Ni23B6 (Fm-3m); PBE (remark: doubtful); electronic density of states near the Fermi level (within about 0.4 eV) 1.069 states/eV per atom; spin polarisation near the Fermi level -17.21 %
HfO2, (001) film, about 8 Å thick; HSE06@PBE; theoretical min. direct gap 4.808 eV
LaRh3B2 (P6/mmm, #191), neutral Rh-site vacancy (VRh), 36-atom supercell, elemental reference states; PBEsol; defect formation energy 2.99 eV
NbWO4(100) surface (I-4m2, #119), t_film = 8.0 Å; RPBE (remark: doubtful: it includes the strain energy of another functional's geometry); surface energy 1.07 J m-2
BiSi15 (P1, #1), dopant pair: middle; PET-OMAD-S (machine-learned potential) (remark: doubtful: the cells may differ in a second way, such as a distortion that only some of them made, so their differences needn't come from the stated change); pair interaction energy E_int (negative values indicate attraction) 0.489 eV
PbPTe3 (R-3, #148), free-standing 2D crystal, thickness of 2 layers; r²SCAN+rVV10; cleaving energy 0.25 J m-2
InAl3O6 (R3, #146), N incorporated on the O sublattice (NO) (3-fold site), dopant: N, 4.17%; PBE; net spin magnetization integrated over the cell 1 Bohr magnetons; largest single-site spin moment (m_max) 0.560 Bohr magnetons
Ru2Cl3Br3 (Amm2), neutral Cl vacancy (site 1 of 2), 32-atom cell; r²SCAN (remark: doubtful); electronic density of states near the Fermi level (within about 0.4 eV) 0.549 states/eV per atom
InS (P-6m2, #187), free-standing 2D crystal, thickness of 2 layers; PBE+D3(BJ); theoretical band gap 1.41 eV [experiment: bulk InS (orthorhombic, Pnnm): band gap 2.07 eV (4.2 K)]
Ga3AlAs2Bi2 (P3m1), neutral Ga vacancy (site 2 of 3), 32-atom cell; PBE; average nearest-neighbor outward relaxation at the defect site -0.246 Å; largest displacement of a host atom 0.468 Å
Co2Ni2Cu(10-11) surface (R-3m, #166), t_film = 6.4 Å; r²SCAN+rVV10 (remark: doubtful: it includes the strain energy of another functional's geometry); surface energy 2.74 J m-2
graphite (C) (P63/mmc, #194); LDA; average volume per atom 8.5 Å3/atom [experiment: volume 8.82 Å³/atom (diffraction)]
cubic perovskite KMnF3 (Pm-3m, #221); PBEsol; net magnetization 1.00 μB per atom
Mn2Fe3 (C2/m, #12); PBEsol; lattice constant a 8.736 Å; lattice parameter b 2.773 Å; cell length c 6.203 Å; D_calc 8.602 g/cm^3; mean NN distance 2.390 Å; conventional unit cell angle β 134.6 deg
AlBN2, free-standing 2D crystal; PBE; ionisation energy 5.29 eV
SnGeSe2S2 (C2, #5); PBEsol; mean separation ⟨d⟩ between sulfur and its 2 closest neighbors 2.334 Å; mean separation ⟨d⟩ between selenium and its 2 closest neighbors 2.455 Å
rocksalt ZrN(110) surface (Fm-3m, #225), t_film = 6.4 Å; PBEsol; electronic density of states near the Fermi level (within about 0.2 eV) 0.427 states/eV per atom
LiBiCl4 (C2/m, #12); PBE0@PBE; theoretical band gap 4.46 eV
ZnSn3O4 (I4mm, #107), free-standing 2D crystal, thickness of 2 layers; r²SCAN+D3(BJ)-ATM; hole conductivity effective mass (directional harmonic mean) 0.989 m0
Ti2Sn2S4TeSe3, free-standing 2D crystal; PW91; electronic density of states near the Fermi level (within about 0.4 eV) 0.301 states/eV per atom
Li4AuCuSb2(11-20) surface (R3m, #160), t_film = 6.8 Å; PBEsol; mean NN distance 2.602 Å; film thickness t from the outermost nuclear positions 5.115 Å; shortest interatomic distance d_min 2.442 Å
CaF2-type CoSi2, Pd incorporated on the Co sublattice (PdCo), 1-in-8 replacement; PBEsol (remark: doubtful: it includes the strain energy of another functional's geometry); substitution energy E_sub 0.70 eV
TaPtAl2(010) surface (Pmc21, #26), t_film = 11.3 Å; PBEsol; mean NN distance 2.645 Å; film thickness t from the outermost nuclear positions 9.705 Å; shortest interatomic distance d_min 2.575 Å
α-MoB2(11-20) surface (P6/mmm, #191), t_film = 7.5 Å; PBEsol; theoretical band gap 0.00 eV [experiment: bulk MoB2 (hexagonal, P6/mmm): band gap 0 eV (metallic, no gap)]
HfZr2MoC4(010) surface (Cm, #8), t_film = 8.1 Å; PBE; workfunction 3.37 eV
Pt2Si(100) surface (I4/mmm, #139), t_film = 6.0 Å; PBE; surface energy 1.47 J m-2
SrPbNb2O6 (P4/mmm, #123), In incorporated on the Pb sublattice (InPb), 1-in-4 replacement; SevenNet-0 (machine-learned potential); substitution energy E_sub -0.53 eV
hydrophilite (CaCl2), Br incorporated on the Cl sublattice (BrCl), 1-in-16 replacement; HSE06@PBE; theoretical largest eigenvalue gap in the neighborhood of the Fermi level 6.725 eV; theoretical gap between the highest occupied and lowest unoccupied levels 6.725 eV [experiment: undoped CaCl2 (Pnnm): band gap 10.5 eV (single crystal, XPS and quantum yield)]
GeSe2(110) surface (Pa-3, #205), t_film = 9.6 Å; r²SCAN; EA 4.01 eV
Sn3SiGe8 (P31m); PBEsol; formation energy 0.08 eV per atom
In3P2Sb (P3m1); PBEsol; B0 56 GPa
BiCrO3 (R32, #155), neutral Bi-site vacancy (VBi), 30-atom supercell; PBE; average nearest-neighbor outward relaxation at the defect site 0.097 Å; largest displacement of a host atom 1.309 Å